First-principles data

LiFeF3 in #36; PBEsol; largest spin moment on one atom 3.499 μB
La2NiInSb4 in #115; PBEsol; density of states within about 0.2 eV of the Fermi level 0.282 states/eV per atom
RuCo2Ni2Si10 in #107, biaxial ε_∥ = -2.25%, (001) plane; PW91; computed band gap 0.00 eV
TiPb2TaO6 in #25; PET-OMat-S (machine-learned potential); volume 13.2 Å³ per atom
In2SbBi in #99; LDA; volume 28.1 Å³ per atom
zinc-blende aluminium phosphide in #216, ε_[110] = +0.8%, uniaxial; PBEsol; volume 20.5 Å³ per atom
TiSnS3Se in #156; PBE+D3(BJ); volume 21.3 Å³ per atom
copper chromium disulfide in #160; MACE-MPA-0 (machine-learned potential); volume 16.7 Å³ per atom; vs measured: volume 16.20 Å³/atom (4 K, diffraction)
ordered Ta0.5Nb0.5Sb in #44; PET-OMAD-S (machine-learned potential) (remark: without LO-TO splitting); highest zone-center phonon 248 cm⁻¹
TlIn3As4 in #156; SevenNet-0 (machine-learned potential); formation energy -0.15 eV per atom
ordered Ta0.2Nb0.8C in #166; PET-OMat-S (machine-learned potential); shear modulus (Hill average) 159.1 GPa; Young's modulus (Hill average) 403.5 GPa; elastic constant C11 491.3 GPa; elastic constant C12 172.3 GPa; elastic constant C13 206.4 GPa; elastic constant C33 459.1 GPa
indium(III) phosphide in #194; PET-MAD-S 1.6 (machine-learned potential); volume 21.1 Å³ per atom; vs measured: InP (F-43m): volume 25.27 Å³/atom (diffraction)
SnZnO2 in C2/m; PBEsol; formation energy -1.11 eV per atom
Na4SrTe2F2 in #123; PET-MAD-S 1.6+D3(BJ) (machine-learned potential) (remark: without LO-TO splitting); highest zone-center phonon 246 cm⁻¹
MnFePtNi in Pmm2, -1.5% biaxial strain in the (001) plane; r2SCAN; magnetic moment 0.00 μB per atom
MnTe in P63/mmc, +2.25% shear strain between [0001] and [11-20]; PBEsol (remark: doubtful); density of states within about 0.2 eV of the Fermi level 0.342 states/eV per atom
YCd4PO4 in P4/mmm, +0.8% biaxial strain in the (001) plane; r2SCAN; computed smallest direct gap 0.602 eV
NaAgSe in #129, biaxial ε_∥ = +1.5%, (001) plane; PBE (remark: doubtful: the pseudopotential, basis or grid may have caused an error); lowest optical phonon at the zone centre (negative if imaginary) 58.31 cm⁻¹
Ag12Sn3Sb in #25, ε_[001] = +1.6%, uniaxial; PBEsol; volume 18.3 Å³ per atom
potassium bismuth sulfide in #166; PBE; shear modulus (Hill average) 22.83 GPa; Young's modulus (Hill average) 57.07 GPa; elastic constant C11 75.09 GPa; elastic constant C12 20.51 GPa; elastic constant C13 22.98 GPa
Cd2ZnS2Se in #156; PBE; lowest optical phonon at the zone centre (negative if imaginary) 33.85 cm⁻¹
ordered PbZr0.5Ti0.5O3 in #25; PBE; static dielectric constant 143.8; vs measured: PbZr0.5Ti0.5O3 (alloy): static permittivity 1800
cadmium(II) sulfide, 2D form; PBEsol (remark: doubtful); computed smallest direct gap 2.166 eV
TiTaNb4N6 in #156, [0001], [1-100] shear strain component = +6.75%; PBE; density of states within about 0.4 eV of the Fermi level 0.285 states/eV per atom; energy relative to the unstrained cell 27.24 meV/atom; shear stress 11.54 GPa